{"compound": "HfO", "space_group": "Fm-3m", "system": "same cell size and shape as HfC", "method": "LDA", "remark": "without LO-TO splitting", "top optical phonon [cm-1]": 327}
{"compound": "ZrS2", "space_group": "P-3m1", "method": "r2SCAN+rVV10", "remark": "without LO-TO splitting", "top optical phonon [cm-1]": 328, "lab value": "highest zone-centre phonon 332.7 cm⁻¹ (1T trigonal (phase I), powder, Raman scattering)"}